First-principles data

r2SCAN+rVV10 run on TlSbO3 (space group Fd-3m), (331) surface finished: surface energy σ = 1.0 J m⁻²
r2SCAN meta-GGA run on BaZn3N3H6ClF4 (space group P1, #1) finished: B0 = 18 GPa
HSE06 hybrid DFT run on Sn8BeLa16Ca7O48 (space group R3, #146) finished: calculated energy band gap = 5.6 eV
r2SCAN+rVV10 run on Nd4B4C4TeSe2 (space group Cmce, #64) finished: B0 = 115 GPa
r2SCAN+rVV10 run on ZnCs2O2 (space group I4/mmm, #139) finished: volume = 26 A^3/atom
r2SCAN+rVV10 run on AlAsSe (space group Pm, #6) finished: net spin moment = 0.0 Bohr magnetons per atom
r2SCAN+rVV10 run on HfNb3Se2 (space group Cm), (001) surface finished: surface energy σ = 0.7 J m⁻²
r2SCAN meta-GGA run on BaLaCuTe3 (space group Pnma) finished: enthalpy of formation = -1.5 eV/atom
r2SCAN meta-GGA run on Al13Ga8Mg2Sr8Li8SiN31 (space group P1, #1) finished: calculated energy band gap = 2.8 eV
HSE06 hybrid DFT run on RbGeB3O7 (space group Pna21, #33) finished: calculated energy band gap = 6.7 eV
r2SCAN+D4 run on ZrTe2 (zirconium ditelluride) (space group P63mc, #186) finished: enthalpy of formation = -1.1 eV/atom [measured: ZrTe2 (P-3m1): formation enthalpy -294.1 kJ/mol (powder, 298.15 K, fluorine combustion calorimetry)]
r2SCAN+U run on W12In11PdO48 (space group Cm, #8) (remark: the magnetic order is undecided) finished: maximum local moment m_max = 0.46 Bohr magnetons, magnetization = 0.15 T, min(E_non-FM) − EFM = 0.0 meV per magnetic atom
r2SCAN meta-GGA run on ordered Zn2Ga0.5Al0.5AsSe2 (space group P2, #3) finished: volume = 23 A^3/atom
r2SCAN+U run on Bi3YO6 (space group P-1, #2) finished: volume = 17 A^3/atom
r2SCAN meta-GGA run on Zn8Ge6IrNbO24 (space group P-1) (remark: or more) finished: highest hole effective mass in any crystal direction = 50 m0
r2SCAN meta-GGA run on Ni3CuAl6 (space group P3m1) finished: net spin moment = 0.0 Bohr magnetons per atom